First-principles data

Crystal	Symmetry	Case	Functional	Remark	Result	measured
Ca$_2$Pd$_6$Sn intermetallic	P$\bar{3}$m1, No. 164	-	HSE06	doubtful: it includes the strain energy of another functional's geometry	formation energy -0.73 eV per atom	-
V$_2$Ir$_3$Al intermetallic	P4/mmm, No. 123	(110) surface plane, 7.9 Å film	HSE06	-	calculated band gap 0.00 eV	-
VWN2	P3m1	neutral W vacancy (site 1 of 3), 48-atom cell, from the pure elements	vdW-DF-C09	doubtful: it includes the strain energy of another functional's geometry	formation energy 1.34 eV	-
(010) SnGe$_2$SeTe$_2$ surface	Cm, No. 8	8.4 Å film	HSE03	doubtful: the k-mesh, or the interpolation on it, may be too coarse	calculated band gap 0.56 eV	-
Fe9PtPd2	P-3m1	(0001) surface, 12.7 Å film	r²SCAN	doubtful: it includes the strain energy of another functional's geometry	surface energy 2.01 J/m²	-
orthorhombic CaTiO3	Pnma	Zr substituting for Ti, 1 in 8	HSE06	doubtful: it includes the strain energy of another functional's geometry	substitution energy -0.44 eV	-
BaPd$_2$Au intermetallic	R$\bar{3}$m, No. 166	(11$\bar{2}$0) surface plane, 6.9 Å film	PBEsol	-	work function 3.69 eV	-
Ge$_2$PtSe$_2$Te$_2$	-	2D form	LDA	-	electron affinity 5.03 eV	-
FeAu$_4$ intermetallic	-	thin film exposing the (101) face, about 8 Å thick ({551} on the underlying cubic axes), with Cu for the outermost Au	PBEsol	-	mean distance to the nearest neighbour 2.616 Å; height between the outermost atoms 7.087 Å; distance from a replaced site to the nearest atom of the rest of the film 2.487 Å	-
La$_2$W$_3$O$_{12}$ (lanthanum tungsten oxide)	C2/c, No. 15	-	PBEsol	-	volume 15.0 Å³ per atom	-
Rb2PdN2O4Cl2	Cmce	-	HSE06	-	lattice constant a 15.22 Å; lattice constant b 7.727 Å; lattice constant c 8.183 Å	a = 15.123, b = 7.75, c = 7.776 Å (diffraction, on the paper's own axes)
SnPtO4	P2/m	neutral Sn vacancy, 24-atom cell	SOGGA	doubtful: the moment doesn't fit the electron count, so bands are partly filled on this k-mesh	net spin moment of the cell 2.853 μB; largest spin moment on one atom 0.295 μB	-
Mn$_2$GeI$_6$	P$\bar{3}$1m, No. 162	2D form, 2 layers	LDA+U	not the ground state	ionization energy 6.02 eV	-
MgZn$_5$S$_5$Se	Pm, No. 6	neutral S vacancy (site 5 of 5), 24-atom cell, from the pure elements	r²SCAN	-	formation energy 4.14 eV	-
TiRhAs (titanium rhodium arsenide)	F$\bar{4}$3m, No. 216	-	LDA	doubtful: it includes the strain energy of another functional's geometry	formation energy -0.90 eV per atom	-
FrInO$_2$ (francium indium oxide)	I$\bar{4}$2d, No. 122	(110) surface plane, 11.2 Å film	PBEsol	-	ionization energy 4.52 eV	-
TiRhP (titanium rhodium phosphide)	P$\bar{6}$2m, No. 189	(10$\bar{1}$0) surface plane, 10.8 Å film	vdW-DF-cx	-	density of states within about 0.2 eV of the Fermi level 0.944 states/eV per atom	-
LaYSc2O6	Pmn21	neutral O vacancy (site 4 of 4), 40-atom cell	r2SCAN+D3(BJ)	-	calculated widest gap near the Fermi level 3.107 eV; calculated gap between filled and empty levels 1.447 eV	-
Pb6SSe2Te3	P3m1	-	HSE06	-	calculated widest gap near the Fermi level 0.826 eV; calculated gap between filled and empty levels 0.826 eV	-
Fe$_{11}$Si$_5$ (iron silicide)	Pm$\bar{3}$m, No. 221	Ru dopant on a Fe site (next to 3 Fe and 5 Si), 1 in 22	r²SCAN	doubtful	lattice constant a 5.619 Å; mean distance from the doped site to its 8 nearest neighbours 2.478 Å; change in volume per atom 4.545 %	-
ReSTe	P$\bar{1}$, No. 2	2D form, 2 layers	HSE06+D3	-	mean distance to the nearest neighbour 2.431 Å; height between the outermost atoms 9.989 Å; mean spacing of the layers 6.533 Å	-
Hf$_5$Ru$_4$In intermetallic	P4/mmm, No. 123	-	r²SCAN	-	lattice constant a 3.189 Å; lattice constant c 17.63 Å; density 13.07 g/cm³; mean distance to the nearest neighbour 2.825 Å; shortest distance between two atoms 2.780 Å	-
Mg$_2$Mn$_2$Te$_3$Se	Fmm2, No. 42	-	HSE06	not the ground state; doubtful: it includes the strain energy of another functional's geometry	energy of mixing from MgMnTe2 and MgMnSe2 in the P-4m2 structure 8.164 meV/atom	-
Ti$_3$MnPd$_4$ intermetallic	P4/mmm, No. 123	(110) surface plane, 8.7 Å film	HISS	-	calculated band gap 0.00 eV	-